{"compound": "SrHgTi2O6", "space_group": "#137", "method": "r2SCAN with independent particles and HSE06's gap, at 589 nm", "Δn at 589 nm (for hν < direct Eg)": 0.053, "sub-direct-gap refractive index n(589 nm)": 2.55}
{"compound": "BeSiSb2", "space_group": "P-4m2", "method": "HSE06, on the structure from r2SCAN", "electronic contribution to the relative permittivity at the HSE06 level": 11.87}
{"compound": "RuPdB2", "space_group": "#187", "method": "PBE", "magnetic moment [μB/atom]": 0.00}
{"compound": "K4CdP2", "space_group": "#166", "system": "element: K", "method": "r2SCAN+rVV10, harmonic", "lowest zone-centre optical mode frequency calculated with r2SCAN (negative if imaginary) [cm⁻¹]": 52, "r2SCAN wavenumber of the highest optical mode at Γ excluding the non-analytical term [cm⁻¹]": 349, "min. cell-doubling phonon freq. (r2SCAN, imaginary as negative) [cm⁻¹]": 29, "r²SCAN minimum phonon frequency (negative if imaginary, otherwise set to 0) [cm⁻¹]": 0, "maximum phonon energy ħω_max (r²SCAN) [cm⁻¹]": 380, "phonon DOS centroid (r2SCAN) [cm⁻¹]": 127, "experiment": "highest zone-centre phonon = 355 cm⁻¹ (powder, far-infrared absorption)"}
{"compound": "NaRhP", "space_group": "P4/nmm", "method": "r²SCAN", "cell volume per atom [Å3/atom]": 17.5}
{"compound": "KCuThTeS2", "space_group": "#63", "method": "r2SCAN, of the electrons alone, at long wavelengths", "double refraction": 0.612}
{"compound": "alpha-SnSe", "space_group": "Pnma", "method": "r²SCAN", "r2SCAN high-frequency relative permittivity": 15.09, "experiment": "electronic permittivity = 18 (single crystal, along b, 295 K, far-infrared reflectance)"}
{"compound": "ZnHfF6", "space_group": "#148", "method": "r²SCAN", "density [g/cm³]": 5.13}